L12 TaRh3
functional: vdW-DF2
magnetic moment per atom: 0.00 μ_B/atom

Co2 Mn1 Sn1 (Fm-3m)
functional: DFT (PBE)
magnetic moment per atom: 1.26 μ_B/atom
measured: saturation moment per atom = 1.24 μB (low temperature compared to Tc, SQUID magnetometry)

type-a potassium copper trifluoride
functional: r2SCAN meta-GGA
remark: in its own antiferromagnetic order
magnetic moment per atom: 0.00 μ_B/atom

Pd (Fm-3m)
functional: HSEsol
magnetic moment per atom: 0.48 μ_B/atom

MnP-type IrSi (Pnma)
functional: optB86b-vdW
magnetic moment per atom: 0.00 μ_B/atom

Ge3 Mo5 (P6_3/mcm)
functional: optB86b-vdW
magnetic moment per atom: 0.00 μ_B/atom

double perovskite Ba2CoWO6
functional: revPBE
remark: in its own antiferromagnetic order
magnetic moment per atom: 0.00 μ_B/atom
measured: saturation moment per atom = 0.21 μB (in a saturating field, 1.6 K, pulsed-field magnetization)

CsGdHgSe3 (Cmcm)
functional: optB86b-vdW
remark: in its own antiferromagnetic order
magnetic moment per atom: 0.00 μ_B/atom

Co2B (dicobalt boride) (I4/mcm)
functional: LAK
magnetic moment per atom: 0.98 μ_B/atom
measured: saturation moment per atom = 0.507 μB (printed per 3d atom)

K2EuGeSe5 (P21/c)
functional: PBE+D3
remark: in its own antiferromagnetic order
magnetic moment per atom: 0.00 μ_B/atom

Er-211 (Er211)
functional: DFT (PBE)
remark: in its own antiferromagnetic order; 4f moments left out
magnetic moment per atom: 0.00 μ_B/atom

spinel tricobalt tetrasulfide
functional: revTPSS
remark: in its own antiferromagnetic order
magnetic moment per atom: 0.00 μ_B/atom

HoFeO3 (Pnma)
functional: revPBE+D3
remark: in its own antiferromagnetic order; 4f moments left out
magnetic moment per atom: 0.00 μ_B/atom
measured: saturation moment per atom = 0.0082 μB (orthoferrite, in a saturating field, weak ferromagnetic moment of canted antiferromagnet)

C15 ScCo2
functional: vdW-DF-cx
magnetic moment per atom: 0.53 μ_B/atom

double perovskite barium nickel tungstate
functional: AM05
remark: in its own antiferromagnetic order
magnetic moment per atom: 0.00 μ_B/atom

C15 TaV2 (Fd-3m)
functional: PBE+D3
magnetic moment per atom: 0.00 μ_B/atom